Calculated properties

crystal & symmetry & case & method & remark & result & experiment \\
\hline
tetragonal lithium calcium silicide (Li$_2$CaSi) & P4/mmm, tetragonal & - & PW91 & doubtful: it includes the strain energy of another functional's geometry & formation energy -0.01 eV per atom & - \\
GeSi2C2Sn & P3m1 & B substituting for Ge, 1 in 4 & WC & - & density of states within about 0.4 eV of the Fermi level 0.092 states/eV per atom & - \\
AuCuIn4 & I422 & - & PET-MAD-S 1.6 (machine-learned potential) & - & formation energy -0.09 eV per atom & - \\
rhombohedral scandium gallium aluminum oxide (ScGaAl$_2$O$_6$) & R3, rhombohedral & - & DFT (PBEsol) & - & lattice constant a 4.979 Å; lattice constant c 13.24 Å & - \\
wurtzite AlAs & - & neutral H interstitial, in the aluminum-rich limit, using a cell of 36 atoms & DFT (PBEsol) & doubtful: it includes the strain energy of another functional's geometry & formation energy 1.65 eV & - \\
orthorhombic Ge$_2$MoSi$_4$W$_2$ & Fmm2, orthorhombic & (100) surface, 6.9 Å thin film & r2SCAN meta-GGA & - & surface energy 2.15 J/m² & - \\
BaCu2PAs & I4mm & Sb substituting for As, 1 in 5 & DFT (PBEsol) & - & substitution energy 0.38 eV & - \\
tetragonal CaIn intermetallic & I4/mmm, tetragonal & - & DFT (PBEsol) & - & volume 27.3 Å³ per atom & - \\
Ge$_4$SSe$_3$ & - & two-dimensional (2D) nanosheet & HSE03 & - & ionization energy 4.39 eV & - \\
LuGe2NbO8 & I-4m2 & - & r2SCAN meta-GGA & doubtful & hole mass (harmonic mean over directions) 1.417 m_e & - \\
BaSrTiSnO6 & I-4 & (100) surface, 5.7 Å film & DFT (PBEsol) & - & mean distance to the nearest neighbour 2.018 Å; distance between the film's outermost nuclei 4.806 Å; shortest distance between two atoms 1.753 Å & - \\
diamond-cubic Ge & Fd$\bar{3}$m, cubic & - & DFT (PBE) & - & volume 24.0 Å³ per atom & volume 22.63 Å³/atom (298 K, diffraction) \\
hexagonal mercury sulfide (HgS) & P6$_3$mc, hexagonal & - & PET-OMAD-S (machine-learned potential) & - & formation energy -0.19 eV per atom & HgS (P3121): formation enthalpy -58.2 kJ/mol, or -0.302 eV/atom (298 K, red form) \\
orthorhombic hafnium tin oxide (HfSnO$_4$) & Cmmm, orthorhombic & (100) surface, 13.7 Å thin film & DFT (PBE) & - & ionization energy 7.48 eV & - \\
trigonal tantalum niobium carbide (Ta$_2$NbC$_3$) & P$\bar{3}$m1, trigonal & (10$\bar{1}$0) surface, 8.2 Å thin film & DFT (PBEsol) & - & surface energy 3.62 J/m² & - \\
tetragonal barium copper ruthenium arsenide (BaCuRuAs$_2$) & I$\bar{4}$m2, tetragonal & Ca-for-Ba substitution, 1-in-5 replacement & PET-OMat-S (machine-learned potential) & - & substitution energy 0.58 eV & - \\
2H-CuO$_2$Sc & - & - & rigid-ion Morse (force field) & - & volume 12.7 Å³ per atom & volume 12.77 Å³/atom (50 K, diffraction) \\
Sn3ZnO4 & Pmm2 & sheet, 1 layer & MACE-MPA-0+D3(BJ) (machine-learned potential) & - & cleavage energy 0.46 J/m² & - \\
thenardite (Na$_2$O$_4$S) & - & (010) surface, 9.8 Å thin film & DFT (PBEsol) & - & surface energy 0.41 J/m² & - \\
bcc Mo & - & (110) surface, 15.7 Å thin film & optB86b-vdW & doubtful: it includes the strain energy of another functional's geometry & surface energy 3.21 J/m² & Mo (bcc, Im-3m): mean surface energy 2.2 J/m² \\
orthorhombic calcium magnesium silicide (CaMgSi) & Pnma, orthorhombic & neutral Mg on the Ca site, vs. pure elements, 24 atoms/cell & SevenNet-l3i5 (machine-learned potential) & - & formation energy 1.09 eV & - \\
rock-salt MgO & - & Au-for-Mg substitution, with 12.5% gold & HSE06 hybrid DFT & - & calculated gap between filled and empty levels 1.673 eV; net spin moment of the cell 1 μB; largest spin moment on one atom 0.521 μB & - \\
tetragonal tin silicide (SnSi$_5$) & I$\bar{4}$m2, tetragonal & Sb-for-Sn substitution, 1-in-5 replacement & MACE-MPA-0 (machine-learned potential) & - & substitution energy 0.20 eV & - \\
tetragonal yttrium scandium nitride (YSc$_2$N$_3$) & I4/mmm, tetragonal & - & r2SCAN meta-GGA & - & volume 12.6 Å³ per atom & - \\
rhombohedral Al$_2$PSb & R3m, rhombohedral & - & PBE+D3(BJ) & - & volume 24.4 Å³ per atom & - \\
thortveitite-type O$_7$Sc$_2$Si$_2$ & - & neutral vacancy on the Sc sublattice, vs. pure elements, 33 atoms/cell & DFT (PBEsol) & - & formation energy 14.43 eV & - \\
rhombohedral C$_3$NTi$_4$ & R$\bar{3}$m, rhombohedral & (11$\bar{2}$0) surface, 7.6 Å thin film & DFT (PBE) & doubtful: it includes the strain energy of another functional's geometry & surface energy 3.53 J/m² & - \\
α-GeSe & Pnma & - & rVV10 & - & volume 25.0 Å³ per atom & volume 22.57 Å³/atom (diffraction) \\
rhombohedral SSe$_5$Sn$_3$ & R3, rhombohedral & two-dimensional (2D) nanosheet, 1-layer-thick film & HSE06@PBE & - & calculated smallest direct gap 1.869 eV & bulk SSe5Sn3 (alloy, P-3m1): optical gap 1.41 eV (300 K, piezoreflectance) \\
Bi2Sb2S3Se3 & Cm & - & r2SCAN+D3(BJ) & - & lattice constant a 6.955 Å; lattice constant b 4.013 Å; lattice constant c 19.14 Å; density 6.227 g/cm³; mean distance to the nearest neighbour 2.804 Å; mean distance from Se to its 3 nearest neighbours 2.798 Å & - \\
orthorhombic strontium nickel oxide (SrNiO$_2$) & Cmcm, orthorhombic & Fe-for-Ni substitution, with 25% iron & DFT (PBEsol) & - & lattice constant a 3.660 Å; lattice constant b 16.02 Å; lattice constant c 3.743 Å; mean distance from the doped site to its 4 nearest neighbours 1.848 Å; change in volume per atom 0.854 % & - \\
trigonal C$_2$SiV & P3m1, trigonal & - & DFT-LDA & doubtful: it includes the strain energy of another functional's geometry & formation energy 0.06 eV per atom & - \\